Computed values

Within PBEsol+U, triclinic HgV2P4O14 in P-1 (remark: doubtful) is found to have a volume of 11.9 Å³/atom. When HgV2P4O14 (P-1) is measured, the volume is 12.29 Å³/atom (diffraction).
Ta4WN5 in P-6m2 (-1% uniaxial strain along [0001]) was studied in DFT-PBEsol, where its volume equals 10.5 Å³/atom.
layered Li2MnO3 in C2/m (+0.75% uniaxial strain along [100]) was studied in MACE-MPA-0 (machine-learned potential) (remark: not the ground state), where its volume equals 8.7 Å³/atom. In experiments on unstrained Li2MnO3 (C2/m), the volume is 8.24 Å³/atom (diffraction).
Within rSCAN, rhombohedral Pb3HgMgTe5 in R3m is found to have a volume of 32.0 Å³/atom.
Within SevenNet-l3i5 (machine-learned potential), orthorhombic BeSiN2 in Pna21 (at 2.5 GPa) is found to have a volume of 8.4 Å³/atom. In experiments on BeSiN2 (Pna21) at ambient pressure, the volume is 8.36 Å³/atom (diffraction).
orthorhombic TiSiO4 in Pnc2 (-3% biaxial strain in the (001) plane) was studied in SevenNet-l3i5 (machine-learned potential), where its volume equals 8.8 Å³/atom.
Within MACE-MPA-0 (machine-learned potential), SiO2 in P6222 (-1.5% biaxial strain in the (10-10) plane) is found to have a volume of 13.8 Å³/atom. Experiment gives unstrained SiO2 (P6222) a volume of 13.23 Å³/atom (diffraction).
Within DFT-PBE, chalcopyrite ZnSiP2 in I-42d is found to have a volume of 19.4 Å³/atom.